Computed values

a calculation of effective masses (r2SCAN on HSE06+D3's structure, without spin-orbit coupling) run on LuTeI (space group Pmmn) (remark: or more) finished: maximum eigenvalue of the hole effective-mass tensor = 50 m_0
r2SCAN, from the optical spectrum run on Ta2AlC MAX phase finished: intraband plasma energy ħω_p = 5.00 eV
r2SCAN+rVV10 run on Sc3CdN (space group Pm-3m, #221) finished: density = 4.95 g/cc, crystal binding energy relative to isolated atoms = 4.90 eV atom⁻¹, D(EF) = 0.154 per eV per atom
r2SCAN run on lithium cesium molybdate (CsLiMoO4) (space group R3, #146) finished: r2SCAN high-frequency relative permittivity = 2.59 [lab value: CsLiMoO4 (cubic, point group -43m, F-43m): electronic permittivity = 2.468 (single crystal, prism coupling with Sellmeier fit)]
r2SCAN run on ZrMnAs (space group F-43m, #216) finished: current polarization (j_↑ − j_↓)/(j_↑ + j_↓) = -100 %, lowest intraband plasma frequency over all polarization directions = 1.81 eV, maximum directional plasma frequency ωp,max = 1.81 eV, resistivity–mean free path product = 31.6 10⁻¹⁶ Ω m², ρλ figure of merit along the optimum axis = 31.6 10⁻¹⁶ Ω m², (ρλ)_max (worst axis) = 31.6 10⁻¹⁶ Ω m²
DD-r2SCANH with spin-orbit coupling run on TlIBr2 (space group R-3m, #166) finished: difference between the lowest direct and fundamental band gaps (E_dir − Eg) in DD-r2SCANH = 0.34 eV
HSE06 run on CuCdTeI (space group P3m1, #156) finished: theoretical smallest direct gap = 1.93 eV, density = 5.49 g/cc, decomposition energy (negative if stable) = 35 meV/atom
r2SCAN run on Na5Li4Ta3S12 (space group Pmn21, #31) finished: optical dielectric constant = 3.66, lowest optical phonon frequency at Γ = 17 cm⁻¹, maximum phonon frequency ω_max at Γ (with NAC) = 455 cm⁻¹, average polar-mode frequency ⟨ω⟩ = 179 cm⁻¹
r2SCAN run on Na3Li5Si2O8 (space group I41) finished: mean atomic volume = 11 Å3/atom
r2SCAN+rVV10 run on RbCl3 (space group P63/mmc) finished: magnetization M = 0.0 μ_B/atom
linear response in PBEsol run on LuZrGe (space group I4/mmm) finished: electron-phonon coupling strength = 0.63
r2SCAN+rVV10 run on CsBi5Te8 (space group C2/m, #12), temperature: 300 finished: r2SCAN BTE 4ph share of heat-carrying phonon scattering at T = 300 K = 13 %, mean free path above which phonons carry half of the heat at 300 K (Boltzmann transport, r²SCAN) = 10.7 nm
PBEsol, from the optical spectrum run on Ta2CrB6 (space group P6/mmm, #191), wavelength: 633, thickness: 10 finished: intraband plasma energy ħω_p = 5.79 eV
r2SCAN run on BaPt2Ge2 (space group P4/nmm, #129) finished: mean atomic volume = 21 Å3/atom
PBEsol run on SrPd5 (space group P6/mmm, #191) finished: magnetization M = 0.0 μ_B/atom
HSE06 run on NaGe2N3 (space group Cmc21, #36) finished: theoretical band gap = 4.0 eV
HSE06 run on Ba3TiNb2O10 (space group Cmcm) finished: theoretical band gap = 2.8 eV
r2SCAN+rVV10 run on CsCu12Se12 (space group Fmmm, #69) finished: ratio of the second-largest to the largest principal plasma energy = 1
r2SCAN+rVV10 run on low-temperature germanium(IV) sulfide (space group Fdd2, #43) finished: density = 2.99 g/cc, decomposition energy (negative if stable) = 7 meV/atom, crystal binding energy relative to isolated atoms = 3.80 eV atom⁻¹ [lab value: density = 2.94 g/cm³ (orthorhombic, single crystal); GeS2 (phase not stated): cohesive energy = 3.63 eV per atom (heats of formation)]
r2SCAN run on Hf2NH (space group P3m1, #156) finished: density = 13.01 g/cc, decomposition energy (negative if stable) = -47 meV/atom, crystal binding energy relative to isolated atoms = 6.21 eV atom⁻¹, D(EF) = 0.17 per eV per atom
r2SCAN run on BaTi4S8 (space group R-3m, #166) (remark: the magnetic order is undecided) finished: largest site-resolved magnetic moment = 0.24 Bohr magnetons, μ0M = 0.02 T, absolute spin polarisation at the Fermi level = 3 %, energetic preference for ferromagnetism over the lowest-lying alternative ordering = 0.0 meV per magnetic atom
r2SCAN+rVV10 run on MoGeAs (space group C2/m, #12) finished: magnetization M = 0.0 μ_B/atom
r2SCAN+rVV10 run on CsAuP (space group Cmce) finished: mean atomic volume = 30 Å3/atom
r2SCAN run on Li2PtP (space group P3m1, #156) finished: magnetization M = 0.0 μ_B/atom